Simulation summary

compound & symmetry & system & theory & remark & result & observed \\
\hline
α-PbO & P4/nmm & -2% uniaxial strain along [110] & DFT-LDA & - & calculated lowest direct band-gap energy E$_{dir}$ 2.098 eV & unstrained PbO (P4/nmm): smallest direct gap = 2.84 eV (300 K, optical absorption) \\
TeOCl4 & I4/m & - & HSE06 hybrid DFT & - & calculated lowest direct band-gap energy E$_{dir}$ 2.370 eV & - \\
Ta3NbO6 & P-1 & - & r2SCANh & - & calculated lowest direct band-gap energy E$_{dir}$ 1.075 eV & - \\
rhombohedral lutetium copper oxide (LuCuO$_2$) & R$\bar{3}$m, #166 & uniaxial [1$\bar{1}$00] strain of -0.8% & HSE06 hybrid DFT & - & calculated lowest direct band-gap energy E$_{dir}$ 4.133 eV; strain energy 0.620 meV/atom; uniaxial tensile stress (negative in compression) -1.310 GPa & - \\
rhombohedral lanthanum thallium sulfide (LaTlS$_2$) & R$\bar{3}$m, #166 & using the LaTlSe$_2$ cell parameters & HSE06@PBE & - & calculated lowest direct band-gap energy E$_{dir}$ 3.154 eV & - \\
orthorhombic lithium barium bismuth antimonide (Li$_2$Ba$_2$BiSb) & Imma, #74 & biaxially strained by +2% in the (001) plane & evGW@r2SCAN & - & calculated lowest direct band-gap energy E$_{dir}$ 0.988 eV & - \\
tetragonal MgCu$_2$Sr$_2$O$_2$Se$_2$ & I4/mmm, #139 & - & DD-r2SCANH & - & calculated lowest direct band-gap energy E$_{dir}$ 2.667 eV & - \\
LaGaN2 & P3121 & -1.2% uniaxial strain along [0001] & DD-r2SCANH & - & calculated lowest direct band-gap energy E$_{dir}$ 4.251 eV & - \\
trigonal ordered Mg$_2$Zn$_{0.5}$Hg$_{0.5}$As$_2$ & P3m1, #156 & uniaxial [0001] strain of -3% & TPSS & - & calculated lowest direct band-gap energy E$_{dir}$ 0.398 eV & - \\
C5H10N2O5 & C2/c & - & GW (G₀W₀@PBEsol) & - & calculated lowest direct band-gap energy E$_{dir}$ 8.013 eV & - \\
Ca3CdZn2N2As2 & Pm & - & GGA-PBEsol & doubtful: the gap is so narrow that the bands may be crossed or inverted & calculated lowest direct band-gap energy E$_{dir}$ 0.058 eV & - \\
orthorhombic Ga$_2$B$_4$AsSb$_5$ & Pmm2, #25 & - & optB88-vdW & doubtful: the gap is so narrow that the bands may be crossed or inverted & calculated lowest direct band-gap energy E$_{dir}$ 0.165 eV & - \\
rhombohedral ordered Mg$_{0.5}$Hg$_{0.5}$S$_{0.25}$Se$_{0.75}$ & R3m, #160 & - & PBE0 & - & calculated lowest direct band-gap energy E$_{dir}$ 1.523 eV & - \\
LaNa3Te3 & R-3 & - & r2SCANh & - & calculated lowest direct band-gap energy E$_{dir}$ 3.321 eV; median ħω of optical transitions 5.529 eV & - \\
rhombohedral barium lanthanum tantalum oxide (Ba$_2$LaTaO$_6$) & R$\bar{3}$, #148 & uniaxial [1$\bar{1}$00] strain of -0.75% & GGA-PBEsol & - & calculated lowest direct band-gap energy E$_{dir}$ 3.721 eV & - \\
orthorhombic silicon monotelluride & Cmc2$_1$, #36 & [001] axis strained by +1.5%, remaining dimensions unchanged & HSE06 hybrid DFT & - & calculated lowest direct band-gap energy E$_{dir}$ 0.889 eV & - \\
orthorhombic TiCu$_2$Se$_2$Te & Imm2, #44 & +3% biaxial strain in (001), no Poisson relaxation & r2SCANh & - & calculated lowest direct band-gap energy E$_{dir}$ 1.391 eV & - \\
orthorhombic MgSbF$_5$ & Immm, #71 & - & HSE06 hybrid DFT & - & calculated lowest direct band-gap energy E$_{dir}$ 4.524 eV & - \\
rhombohedral Tl$_3$TeO$_3$F$_3$ & R3, #146 & - & revPBE0 & - & calculated lowest direct band-gap energy E$_{dir}$ 4.725 eV; median ħω of optical transitions 8.832 eV & - \\
tetragonal ordered BiSb$_2$O$_4$Br$_{0.5}$Cl$_{0.5}$ & I4/mmm, #139 & using the In$_2$Sb$_4$O$_8$BrCl cell parameters & rSCAN & - & calculated lowest direct band-gap energy E$_{dir}$ 2.041 eV & - \\
monoclinic calcium scandium oxide (Ca$_2$Sc$_2$O$_5$) & C2/m, #12 & - & GGA-PBEsol & - & calculated lowest direct band-gap energy E$_{dir}$ 3.473 eV & - \\
tetragonal Be$_8$CoIrAl$_2$ intermetallic & P$\bar{4}$m2, #115 & pressure: 3 GPa & GGA-PBEsol & - & calculated lowest direct band-gap energy E$_{dir}$ 0.644 eV & - \\
zinc-blende ZnS & F-43m & - & GGA-PBEsol & - & calculated lowest direct band-gap energy E$_{dir}$ 2.087 eV & band gap = 3.84 eV (β, zincblende) \\
hexagonal ordered GaSe$_{0.75}$S$_{0.25}$ & P6$_3$mc, #186 & uniaxial [1$\bar{1}$00] strain of +2.4% & M06-2X & - & calculated lowest direct band-gap energy E$_{dir}$ 4.426 eV & - \\